1. AlRhFeHf (F-43m): r2SCAN VRH shear modulus G 122.3 GPa, VRH Young's modulus 305.6 GPa, elastic modulus C11 370.8 GPa, elastic modulus C12 118.7 GPa, elastic modulus C44 119.9 GPa
2. HgAg2SiS3Te (Cm): PET-OMAD-S (machine-learned potential) VRH shear modulus G 16.37 GPa, VRH Young's modulus 44.31 GPa, Poisson's ratio from the Hill-averaged bulk and shear moduli 0.353, polycrystalline longitudinal sound velocity 3.487 km/s, S-wave velocity of the polycrystalline material 1.661 km/s, Debye temperature from elastic wave velocities 194.6 K
3. HgPb3S4 (P1): PET-OMAD-S (machine-learned potential) VRH shear modulus G 18.89 GPa, VRH Young's modulus 49.16 GPa, Poisson's ratio from the Hill-averaged bulk and shear moduli 0.301, polycrystalline longitudinal sound velocity 2.917 km/s, S-wave velocity of the polycrystalline material 1.556 km/s, Debye temperature from elastic wave velocities 176.3 K
4. PbTe (Cmcm): LDA VRH shear modulus G 21.32 GPa, VRH Young's modulus 55.43 GPa, E − E(NiAs-type) 1.82 meV/atom, Poisson's ratio from the Hill-averaged bulk and shear moduli 0.300, polycrystalline longitudinal sound velocity 2.998 km/s, S-wave velocity of the polycrystalline material 1.603 km/s; vs observed: PbTe (Fm-3m): shear modulus = 21.1 GPa (300 K, from measured sound speeds, ultrasonic pulse-echo), longitudinal speed of sound = 2910 m/s, or 2.91 km/s (300 K, ultrasonic pulse-echo); PbTe (NaCl type, Fm-3m): transverse speed of sound = 1600 m/s, or 1.6 km/s; PbTe (cubic, Fm-3m): Young's modulus = 56 GPa (293 K, polycrystal average from single-crystal data), Poisson's ratio = 0.27 (293 K, polycrystal average from single-crystal data)
5. In2Al4As3Bi3 (P3m1), in the In2Al4As3Sb3 lattice: PET-OMAD-S+D3(BJ) (machine-learned potential) VRH shear modulus G 20.11 GPa, VRH Young's modulus 54.58 GPa, elastic modulus C11 90.95 GPa, elastic modulus C12 50.53 GPa, elastic modulus C13 44.38 GPa, elastic modulus C33 113.8 GPa
6. AlCu3Co4 (Cm): MACE-MPA-0 (machine-learned potential) VRH shear modulus G 65.65 GPa, VRH Young's modulus 172.1 GPa, Poisson's ratio from the Hill-averaged bulk and shear moduli 0.310, polycrystalline longitudinal sound velocity 5.418 km/s, S-wave velocity of the polycrystalline material 2.841 km/s, Debye temperature from elastic wave velocities 418.3 K
7. SrPdCuAsSb (P4/nmm): PBEsol VRH shear modulus G 28.17 GPa, VRH Young's modulus 76.09 GPa, elastic modulus C11 122.6 GPa, elastic modulus C12 64.03 GPa, elastic modulus C13 64.82 GPa, elastic modulus C33 132.3 GPa
8. portlandite (CaH2O2): r2SCAN+rVV10 VRH shear modulus G 25.20 GPa, VRH Young's modulus 63.32 GPa, elastic modulus C11 113.2 GPa, elastic modulus C12 37.13 GPa, elastic modulus C13 16.29 GPa; vs observed: shear modulus = 20.9 GPa (single crystal, Brillouin scattering), Young's modulus = 52.2 GPa (single crystal, Brillouin scattering), C11 = 102 GPa (portlandite, single crystal, Brillouin spectroscopy), C12 = 32.1 GPa (single crystal, Brillouin scattering), C13 = 8.9 GPa (single crystal, Brillouin scattering)